1. SnSi2CGe2 [Imm2], (010) surface, 5.8 Å film: PBE workfunction 4.84 eV
2. Ti2CN [R-3m], (11-20) surface, 9.0 Å film: PBEsol workfunction 3.70 eV
3. TiSi (titanium monosilicide) [Cmmm], (010) surface, 4.1 Å film: r²SCAN workfunction 3.64 eV
4. AlB2-type TiB2 [P6/mmm], (11-20) surface, 10.6 Å film: PBEsol workfunction 4.76 eV; vs measured: TiB2 (P6/mmm): work function 4.19 eV
5. CrPdSb2, film with its surfaces parallel to the (10-10) planes, about 7 Å thick, with As for the outermost Sb: AM05 workfunction 4.72 eV
6. Pb (lead), film with its surfaces parallel to the (001) planes, about 7 Å thick, with Bi for the outermost Pb: PBE workfunction 4.50 eV
7. NiIr2, film with its surfaces parallel to the (0001) planes, about 13 Å thick ({111} on the underlying cubic axes), with Pd for the outermost Ir: PBE workfunction 5.11 eV
8. WNbS3Se, Cl incorporated on the Se sublattice (ClSe) in a sheet, 25% Cl: PBEsol (remark: doubtful) workfunction 5.80 eV
9. L10 CuNi, (110) surface, 10.5 Å film: PBEsol workfunction 5.00 eV
10. AuMg3 [P6_3/mmc], (0001) surface, 8.6 Å film: LDA workfunction 3.41 eV
11. ordered PtGe0.5Si0.5 [P2_1], (001) surface, 5.4 Å film: r2SCAN+D3(BJ)-ATM+SOC workfunction 4.79 eV
12. GaSe [P63/mmc], (10-10) surface, 6.5 Å film: revPBE+D3(BJ) workfunction 4.68 eV; vs measured: GaSe (P-6m2): work function 5.2 eV (ultraviolet photoemission in ultrahigh vacuum)
13. AgAl3 [Pm-3m], (111) surface, 7.0 Å film: PBE+D3 workfunction 4.14 eV
14. B2NP [R3m], (11-20) surface, 4.3 Å film: PBEsol workfunction 5.53 eV
15. RuMoP [P-62m], (10-10) surface, 10.5 Å film: r2SCAN+rVV10 workfunction 4.14 eV
16. Nb3B2 [P4/mbm], (100) surface, 12.4 Å film: PBE workfunction 3.86 eV; vs measured: Nb3B2 (P4/mbm): work function 3.3 eV (thermionic emission)
17. AlN, Ge substituting for Al in a sheet, 1 in 16: WC (remark: doubtful: the k-mesh, or the interpolation on it, may be too coarse) workfunction 1.86 eV
18. TaTiGe2 [Amm2], (010) surface, 9.0 Å film: r²SCAN workfunction 3.74 eV
19. RuWN [P4/nmm], (100) surface, 4.2 Å film: r²SCAN workfunction 4.67 eV
20. orthorhombic iron ditelluride, (001) surface, 7.7 Å film: optB88-vdW workfunction 4.62 eV
21. Co2NiSi6 [Immm], (100) surface, 5.7 Å film: PBE workfunction 4.87 eV
22. Al3Cu2, film with its surfaces parallel to the (0001) planes, about 10 Å thick, with Ir for the outermost Al: PBEsol workfunction 4.82 eV
23. Sn2AuCoHf2 [R3m], (11-20) surface, 6.6 Å film: LDA workfunction 4.50 eV
24. 3R-niobium disulfide [R3m], two-dimensional crystal, 2 layers: LDA workfunction 6.37 eV